DFT results

[DFT-r2SCAN] AlNiSc (Cmcm, no. 63): volume = 15.4 Å³/atom
[DFT-r2SCAN] KVO9S2 (P2_12_12_1, no. 19): volume = 13.7 Å³/atom; vs experimental value: volume 13.48 Å³/atom (diffraction)
[r²SCAN+rVV10] Tl4NaO2Br (C2/c, no. 15): volume = 24.6 Å³/atom
[DFT-r2SCAN] InAuCa (P-62m, no. 189): volume = 23.8 Å³/atom; vs experimental value: InAuCa (Pnma): volume 23.72 Å³/atom (diffraction)
[DFT-r2SCAN] MnMg2F6 (P4_2/mnm, no. 136): volume = 11.6 Å³/atom
[DFT-r2SCAN] Mn2NiYO6 (Immm, no. 71): volume = 10.1 Å³/atom
[r²SCAN+rVV10] Zn3Cu2Ni2Y12 (Immm, no. 71): volume = 24.7 Å³/atom
[DFT-PBE] SrGeB2O6 (P1, no. 1): volume = 11.1 Å³/atom
[DFT-PBE] Bi4Mg3La2 (P-3m1, no. 164): volume = 34.0 Å³/atom
[r²SCAN+rVV10] Cs2TlTaS4 (Aem2): volume = 33.1 Å³/atom
[r²SCAN+U] CoCrO5P (Pnma, no. 62): volume = 10.7 Å³/atom
[DFT-r2SCAN] InPt3Mg4Nd (Amm2, no. 38): volume = 20.2 Å³/atom